Computed values

Y3MgC (Pm-3m) | SevenNet-0 (machine-learned potential) (remark: without LO-TO splitting) | ω_max(Γ): 337 cm^-1
NbBi2KO6 (C2/m) | r2SCAN meta-GGA (remark: doubtful) | conduction-band effective mass: 1.65 m_e
In2Sc2YN5 (R-3m), -0.75% biaxial strain in the (0001) plane | PET-OMAD-S+D3(BJ) (machine-learned potential) | V/N: 11.9 Å³/atom
L21 GaNi2V | DFT (PBEsol) | electronic DOS in a window of about ±0.2 eV centered on the Fermi energy: 0.908 states/eV per atom | Fermi velocity averaged over the Fermi surface: 2.276 10⁵ m/s
zinc-blende ZnSe | N12-SX (remark: without LO-TO splitting) | ω_max(Γ): 210 cm^-1 [experiment: highest zone-centre phonon = 205 cm⁻¹ (zinc blende, powder, 300 K, Raman scattering)]
YCsSSe (R3m) | PET-OMAD-S (machine-learned potential) | V/N: 29.5 Å³/atom
AgPdCa2P2 (P-6m2), on the lattice of Ca2PdCuP2 | vdW-DF-cx | electronic DOS in a window of about ±0.2 eV centered on the Fermi energy: 0.204 states/eV per atom
CrTa4 (I4/m) | PET-OMat-S (machine-learned potential) | frequency of the lowest Γ-point optical mode (negative values denote imaginary frequencies): 97.89 cm^-1
Tl4As3Bi (P-43m) | MACE-MPA-0 (machine-learned potential) | formation energy per atom: 0.17 eV/atom
InGeSb2 (R-3m), on the lattice of InSnSb2 | PET-OMat-S (machine-learned potential) | frequency of the lowest Γ-point optical mode (negative values denote imaginary frequencies): 46.48 cm^-1
AlZnAsO (Pca21) | r2SCAN+D3(BJ) | frequency of the lowest Γ-point optical mode (negative values denote imaginary frequencies): 79.95 cm^-1
ReK2RbO4 (I-4) | r2SCAN meta-GGA (remark: without LO-TO splitting) | ω_max(Γ): 862 cm^-1
ordered K1.5Na0.5S2O5 (Pm) | DFT (PBEsol) | average ε∞: 2.553 | polarization-averaged long-wavelength refractive index: 1.598
Sc3LaS4 (Pm-3m), +0.75% biaxial strain in the (001) plane | DFT (PBEsol) | electronic DOS in a window of about ±0.2 eV centered on the Fermi energy: 0.567 states/eV per atom | strain energy per atom: 1.776 meV/atom | half-trace of the in-plane stress tensor (compression negative): 1.881 GPa
MgZnS2 (P-4m2), +1% biaxial strain in the (001) plane | r2SCAN meta-GGA | strain energy per atom: 0.842 meV/atom | half-trace of the in-plane stress tensor (compression negative): 0.671 GPa
IrAl2 (Pmmm) | DFT (PBEsol) | V/N: 14.1 Å³/atom
Cd4BeTe5 (R3m), +2% uniaxial strain along [0001] | HISS+SOC | calculated direct gap Eg,dir: 1.614 eV
ZnAgSH (R-3m) | DFT (PBEsol) | c13: 49.93 GPa | c33: 83.93 GPa | c44: 6.84 GPa | polycrystalline Poisson's ratio ν (Hill average): 0.439 | longitudinal wave speed cL in a polycrystal: 3.640 km/s | polycrystalline transverse sound velocity: 1.205 km/s
SnHf2SSe5 (P3m1) | DFT-LDA (remark: doubtful: the gap is so narrow that the bands may be inverted) | conduction-band effective mass: 0.40 m_e
Bi2CaBa4O2 (P4/mmm) | MS1 (remark: doubtful: the gap is so narrow that the bands may be inverted) | hole eff. mass (directional harmonic avg.): 0.109 m_e
Zn2AuAgZr2 (P-6m2) | HSE06 hybrid DFT | formation energy per atom: -0.30 eV/atom
TaVIr2O8 (Immm), +0.5% biaxial strain in the (001) plane | HSE06 hybrid DFT | electronic DOS in a window of about ±0.4 eV centered on the Fermi energy: 0.118 states/eV per atom | maximum spin magnetic moment on a single atom: 1.092 μ_B | strain energy per atom: 1.224 meV/atom | half-trace of the in-plane stress tensor (compression negative): 3.608 GPa
CrAuS2 (R-3m), +1% biaxial strain in the (10-10) plane | PET-OMat-S (machine-learned potential) | V/N: 19.6 Å³/atom [experiment: unstrained CrAuS2 (R3m): volume = 18.78 Å³/atom (diffraction)]
ZnCdSn3O8 (Cm), +1.5% uniaxial strain along [010], other dimensions held | r2SCAN meta-GGA | static k value: 11.4
AlCuHf2 (Amm2) | PET-OMAD-S (machine-learned potential) | formation energy per atom: -0.26 eV/atom
Ga2FeSi (P63/mmc), -3.6% biaxial strain in the (0001) plane, other dimensions held | r2SCAN meta-GGA | electronic DOS in a window of about ±0.2 eV centered on the Fermi energy: 0.347 states/eV per atom | strain energy per atom: 50.84 meV/atom | half-trace of the in-plane stress tensor (compression negative): -18.62 GPa
Cu3Au-type Pt3Mn, +2% biaxial strain in the (111) plane, other dimensions held | r2SCAN meta-GGA | calculated band gap Eg: 0.00 eV
ordered WSe0.75S0.25Te (Cm) | HSE06+D3(BJ) | V/N: 21.2 Å³/atom
NiSrF6 (R-3m), -4.5% biaxial strain in the (11-20) plane | HSE06 hybrid DFT | calculated band gap Eg: 3.81 eV
LaEu4Ba (P4/mmm) | HSEsol | electronic DOS in a window of about ±0.2 eV centered on the Fermi energy: 1.189 states/eV per atom | spin polarization around the Fermi energy: 18.51 % | maximum spin magnetic moment on a single atom: 7.270 μ_B
BiBaSe3 (C2/m) | DFT (PBEsol) | B0: 29 GPa
ordered Cd0.2Hg0.8S0.6Te0.4 (Cm) | Stillinger-Weber (force field) | modulus of rigidity (Hill average): 19.49 GPa | E_Hill: 52.34 GPa | highest phonon frequency at q = 0 for the cell used in the calculation: 341.3 cm^-1 | polycrystalline Poisson's ratio ν (Hill average): 0.343 | longitudinal wave speed cL in a polycrystal: 3.308 km/s | polycrystalline transverse sound velocity: 1.617 km/s